* rhombohedral NaLa3CdO6 (#167): r²SCAN compression modulus 103 GPa
* Ni2ZnGe3 (P-4m2): r²SCAN compression modulus 123 GPa
* tetragonal Ni3P (trinickel phosphide) (#82): r²SCAN compression modulus 221 GPa; vs measured: bulk modulus 195 GPa (schreibersite, 298 K, isothermal, third-order Birch-Murnaghan fit, powder and single-crystal data, synchrotron XRD compression)
* orthorhombic W16Mo15Ru (#71): r²SCAN compression modulus 297 GPa
* rhombohedral MoB2 (molybdenum diboride) (#166): r²SCAN compression modulus 295 GPa; vs measured: MoB2 (P6/mmm): bulk modulus 317 GPa (powder, synchrotron XRD in a diamond anvil cell to 32.1 GPa)
* Ir19Al16Si26 (I4/mmm): r²SCAN compression modulus 186 GPa
* monoclinic Mg2MnTiN4 (#10): PBEsol compression modulus 206 GPa
* Os4GeSi3 (R3): r²SCAN compression modulus 215 GPa
* CoGeTeO6 (P312): r²SCAN compression modulus 157 GPa
* InAlN2 (I-42d): r2SCAN+rVV10 compression modulus 176 GPa
* Ta2Fe3Co4Pd9 (P4/mmm): r²SCAN compression modulus 194 GPa
* rhombohedral KZn4P3 (#166): r²SCAN compression modulus 57 GPa
* Co16Al14SiB (Cmmm): r²SCAN compression modulus 191 GPa
* hexagonal Zr6CoAu2 (#189): r²SCAN compression modulus 123 GPa
* tetragonal CuNi14CoTh16N32 (#87): r²SCAN compression modulus 187 GPa
* tetragonal Ba2AgWO6 (#87): r²SCAN compression modulus 118 GPa
* Zr2Mn2FeAl (Cmcm): r²SCAN compression modulus 82 GPa
* ScTiSb (I4/mmm): r2SCAN+rVV10 compression modulus 95 GPa
* Rb4NaIn2TaSe8 (P42/nmc): r2SCAN+rVV10 compression modulus 23 GPa
* Ca5TeSe4 (R-3m): r2SCAN+rVV10 compression modulus 51 GPa
* trigonal ordered Na0.5Li0.5ScTe2 (#164): r2SCAN+rVV10 compression modulus 38 GPa
* Ba2RhO4 (I4/mmm): r²SCAN compression modulus 119 GPa
* tetragonal MoBe2 (#139): r²SCAN compression modulus 179 GPa
* rhombohedral LiLa2FeO6 (#148): r2SCAN+U compression modulus 128 GPa
* wurtzite-stannite Cu2ZnGeS4 (Pmn21): r²SCAN compression modulus 82 GPa
* Nb2SiS6 (P-3m1): r2SCAN+rVV10 compression modulus 49 GPa
* orthorhombic Ga2SbO5 (#63): r2SCAN+rVV10 compression modulus 139 GPa
* trigonal Hf9C6As4 (#164): PBEsol compression modulus 186 GPa
* orthorhombic BeSi4O9 (#37): r²SCAN compression modulus 59 GPa
* tetragonal Zn3Sn3As2P4 (#122): r2SCAN+rVV10 compression modulus 72 GPa
* orthorhombic Sr3Ag2As3 (#63): r²SCAN compression modulus 48 GPa
* tetragonal Li2Mg3SnP4 (#121): r²SCAN compression modulus 56 GPa